Within r2SCAN, orthorhombic HfFeAs (hafnium iron arsenide) (Pnma, no. 62) (NM calculation) is found to have a shear modulus G of 104 GPa and an elastic modulus of 266 GPa.
hexagonal intermetallic Y<sub>3</sub>CoNi<sub>2</sub>Ga<sub>3</sub> (P-62m, no. 189) (NM calculation) was studied in r2SCAN, where its shear modulus G equals 29 GPa and its elastic modulus equals 80 GPa.
Within r2SCAN, orthorhombic HfCo<sub>2</sub>B<sub>2</sub> (hafnium cobalt boride) (Fddd, no. 70) is found to have a shear modulus G of 90 GPa and an elastic modulus of 238 GPa.
Within r2SCAN, NaRu2P2 (I4/mmm) (no spin) is found to have a shear modulus G of 65 GPa and an elastic modulus of 160 GPa.
cubic intermetallic NiBe<sub>5</sub> (F-43m, no. 216) (NM calculation) was studied in r2SCAN, where its shear modulus G equals 165 GPa and its elastic modulus equals 361 GPa.
tetragonal BaMgGe (barium magnesium germanide) (P4/nmm, no. 129) was studied in PBE, where its shear modulus G equals 23 GPa and its elastic modulus equals 55 GPa.
orthorhombic GdMnB<sub>4</sub> (gadolinium manganese boride) (Cmmm, no. 65) was studied in r2SCAN, where its shear modulus G equals 187.5 GPa and its elastic modulus equals 424 GPa.
In the lab, CrNbO4 (alloy, P42/mnm) shows a shear modulus of 100 GPa and a Young's modulus of 253 GPa. tetragonal chromium niobate (I4<sub>1</sub>md, no. 109) was studied in r2SCAN, where its shear modulus G equals 107 GPa and its elastic modulus equals 277 GPa.
Cd3Sb2 (P-1) was studied in r2SCAN+rVV10, where its shear modulus G equals 16 GPa and its elastic modulus equals 41 GPa.
Within r2SCAN, cubic GdPtSb (gadolinium platinum antimonide) (F-43m, no. 216) is found to have a shear modulus G of 49 GPa and an elastic modulus of 126 GPa.
Within r2SCAN, Mo4NiSiB2 (I4/mcm) is found to have a shear modulus G of 113.3 GPa and an elastic modulus of 299 GPa.
triclinic thallium tetrathiophosphate (P-1, no. 2) was studied in r2SCAN+rVV10, where its shear modulus G equals 9 GPa and its elastic modulus equals 25 GPa.
orthorhombic TaVC (tantalum vanadium carbide) (Pca2<sub>1</sub>, no. 29) was studied in r2SCAN, where its shear modulus G equals 131 GPa and its elastic modulus equals 338 GPa.
rhombohedral Co<sub>3</sub>O<sub>8</sub>TeTl (R-3m, no. 166) was studied in r2SCAN+rVV10, where its shear modulus G equals 36 GPa and its elastic modulus equals 91 GPa.
PbZrO4 (P-421m) was studied in r2SCAN, where its shear modulus G equals 51 GPa and its elastic modulus equals 136 GPa.
YbO (Fm-3m) was studied in r2SCAN, where its shear modulus G equals 96 GPa and its elastic modulus equals 231 GPa.